DFT results

* TiSiO₄ in P6₃mc, under biaxial strain of +1% in the (0001) plane: PBE strain energy per atom 1.881 meV atom⁻¹, average of the two in-plane principal stresses (tension taken as positive) 1.444 GPa
* M'-TaYO₄ in P2/c, under biaxial strain of -1% in the (010) plane: HSE06@PBE computed E_g (direct) 6.359 eV [expt.: unstrained TaYO4 (C2/c): band gap 5.0 eV (transmittance)]